formula & symmetry & case & method & remark & highest phonon wavenumber at q = 0 (without LO–TO splitting) [1/cm] & measured \\
\hline
tetragonal Ca2OPo & P4/nmm & - & PET-MAD-S 1.6 (machine-learned potential) & without LO-TO splitting & 410 & - \\
cubic ScRuNiGa & F-43m & at the lattice parameters of ScRuNiAl & GAM & without LO-TO splitting & 279 & - \\
tetragonal TiIrRhIn & I-4m2 & - & DFT-r2SCAN & without LO-TO splitting & 241 & - \\
GeBi2Te4 & R3m & - & r2SCAN+rVV10 & without LO-TO splitting & 178 & GeBi2Te4 (R-3m): highest zone-centre phonon = 159.8 cm⁻¹ (single crystal, 4 K, Raman scattering) \\
orthorhombic Mg2Cu3In & Cmmm & - & DFT-HSE06 & without LO-TO splitting & 270 & - \\
tetragonal CaCuTeF & P4/nmm & +1.5% (001) biaxial strain & DFT-HSE06 & without LO-TO splitting & 272 & - \\
monoclinic Rb2YScS4 & P2/m & - & r2SCAN+D3(BJ)-ATM & without LO-TO splitting & 302 & - \\
rhombohedral MgNbI4 & R-3m & at the lattice parameters of MgVI4 & rVV10 & without LO-TO splitting & 267 & - \\
cubic Ag7Sn & Fm-3m & - & DFT-HSE06 & without LO-TO splitting & 158 & - \\
tetragonal Al4SnSiS2 & I-4 & - & PET-OMat-S (machine-learned potential) & without LO-TO splitting & 416 & - \\
NbNi2 & Immm & - & DFT-r2SCAN & without LO-TO splitting & 239 & - \\
orthorhombic SrAg2SnGe & Imm2 & - & DFT-r2SCAN & without LO-TO splitting & 208 & - \\
monoclinic SrRu2S4O2 & C2 & +1% (001) biaxial strain & DFT-r2SCAN & without LO-TO splitting & 539 & - \\
Ti2GaP & Cmcm & on the lattice of Zr2GaP & DFT-PBEsol & without LO-TO splitting & 340 & - \\
monoclinic Ag3In2GaO6 & C2/m & - & DFT-r2SCAN & without LO-TO splitting & 632 & - \\
tetragonal CuZn2AlTe4 & I-42m & - & DFT-PBEsol & without LO-TO splitting & 302 & - \\